Simulation summary

MACE-MPA-0 (machine-learned potential) run on TiWRuAg in P4mm (remark: doubtful: it relaxed to a cell whose proportions differ from the given one's by over 8%) finished: volume = 15.8 Å³ per atom
PBEsol run on B19 MoIr finished: density = 16.46 g/cm³, mean distance to the nearest neighbour = 2.703 Å, lattice constant a = 4.412 Å, lattice constant b = 2.747 Å, lattice constant c = 4.799 Å, mean distance from the Mo site to its 12 nearest neighbours = 2.738 Å [experimental value: a = 4.429, b = 2.752, c = 4.804 Å (polycrystal, X-ray powder diffraction, on the paper's own axes)]
r²SCAN run on GeO2 in Cc finished: density = 3.580 g/cm³, mean distance to the nearest neighbour = 1.740 Å, lattice constant a = 5.126 Å, lattice constant b = 8.880 Å, lattice constant c = 8.534 Å, β of the conventional cell = 91.80 ° [experimental value: GeO2 (tetragonal, P42/mnm): density 6.24 g/cm³]
PBEsol run on ZrHfC2 in P4/mmm, on the lattice of ZrTaC2 finished: resistivity at 300 K = 12.0 μΩ cm